First-principles data

When monoclinic Mn2Hg15S3 in C2/m is calculated with r2SCAN+rVV10, the ρ_calc is 11.55 g/cm³, the cohesive energy is 1.58 eV atom⁻¹ and the total DOS at the Fermi energy is 0.28 per eV per atom. We ran r²SCAN on rhombohedral KCdBr3 in R3c and found that its calculated band gap is 2.2 eV. When monoclinic BaCaMo2O8 in C2/c is calculated with HSE, the calculated minimum vertical gap between the valence and conduction bands is 6.00 eV, the ρ_calc is 3.64 g/cm³ and the energy relative to the most stable decomposition products is 24 meV atom⁻¹. When pyrochlore Sm2Mo2O7 is calculated with r²SCAN (remark: 4f moments left out), the highest magnetic moment on any atom is 1.16 Bohr magnetons, the magnetization is 0.33 T, the absolute spin polarisation at the Fermi level is 100 % and the magnetic energy difference ΔE = E_other − EFM (lowest-energy other order) is 51 meV per magnetic atom. When tetragonal CuFeS2 in P-42m is calculated with r²SCAN, the net spin moment is 0.0 μB/atom. We ran r²SCAN on tetragonal LaMnCoGe2 in P4/nmm and found that its cell volume per atom is 18 Å^3/atom. We ran r²SCAN on the (111) face of cubic Ti3Pt in Pm-3m and found that its surface formation energy is 2.1 J/m^2. We ran GGA-PBE on antifluorite K2S and found that its formation energy from the elements is -1.1 eV atom⁻¹. Experiment gives it a formation enthalpy of -379 kJ/mol (298 K, thermochemical tables). When triclinic NO2 in P1 (spin-restricted) is calculated with r2SCAN+rVV10, the calculated band gap is 2.2 eV. When cubic Cs2TlAlH6 in Fm-3m is calculated with PBE0, the calculated band gap is 2.4 eV. We ran r2SCAN+rVV10 on triclinic Cs3K3Gd2Cl12 in P1 (remark: the magnetic order is undecided) and found that its net spin moment is 0.7 μB/atom. When KSrCl3 in R3c is calculated with r2SCAN+rVV10, the ρ_calc is 2.38 g/cm³, the energy relative to the most stable decomposition products is 54 meV atom⁻¹ and the cohesive energy is 3.99 eV atom⁻¹. When rhombohedral Tl4Te3S8 in R-3m is calculated with GGA-PBE, the ρ_calc is 6.02 g/cm³, the energy relative to the most stable decomposition products is 119 meV atom⁻¹, the cohesive energy is 2.71 eV atom⁻¹ and the total DOS at the Fermi energy is 0.19 per eV per atom. When trigonal Ba2Ga3PbH3 in P3m1 is calculated with r²SCAN, the cell volume per atom is 21 Å^3/atom. When KRuO3 in R-3c is calculated with r²SCAN, the net spin moment is 0.0 μB/atom. We ran r²SCAN on LiPbH3 in Pm-3m and found that its net spin moment is 0.0 μB/atom. We ran r2SCAN+U on MnScO3 in P21/c (remark: the magnetic order is undecided) and found that its net spin moment is 0.8 μB/atom. When LiGaH4 in I41/a is calculated with r²SCAN, the net spin moment is 0.0 μB/atom. We ran r²SCAN on tetragonal VMnIr2 in P4/mmm and found that its formation energy from the elements is -0.5 eV atom⁻¹. When orthorhombic SrPdCd2 in Cmcm is calculated with r²SCAN, the ρ_calc is 7.22 g/cm³, the energy relative to the most stable decomposition products is -23 meV atom⁻¹, the cohesive energy is 2.53 eV atom⁻¹ and the total DOS at the Fermi energy is 0.55 per eV per atom. We ran r²SCAN on triclinic Li7NbO6 in P1 and found that its net spin moment is 0.0 μB/atom. We ran r²SCAN on YMgGaSi2 in P3m1 and found that its net spin moment is 0.0 μB/atom. We ran r2SCAN+D4 on cubic CO2 in Pa-3 and found that its lattice energy is 29.8 kJ mol⁻¹. We ran PBEsol+DMFT at 600 K with U = 4 eV, J = 0.44 eV and a fixed double counting, paramagnetic on orthorhombic Co2Ni in Pnma (u: 4.0, j: 0.44, double counting: fixed, kelvin: 600) and found that its DMFT-calculated electronic gap of the paramagnet is 0.0 eV, its DFT+DMFT mass enhancement factor is 1.4, its linear specific-heat coefficient γ (DMFT, per f.u.) is 33.3 mJ/(mol K²), its largest long-lived local moment along one axis in paramagnetic DMFT is 0.4 Bohr magnetons and its largest equal-time local moment ⟨m_z²⟩^(1/2) from dynamical mean-field theory (DMFT) is 1.44 Bohr magnetons.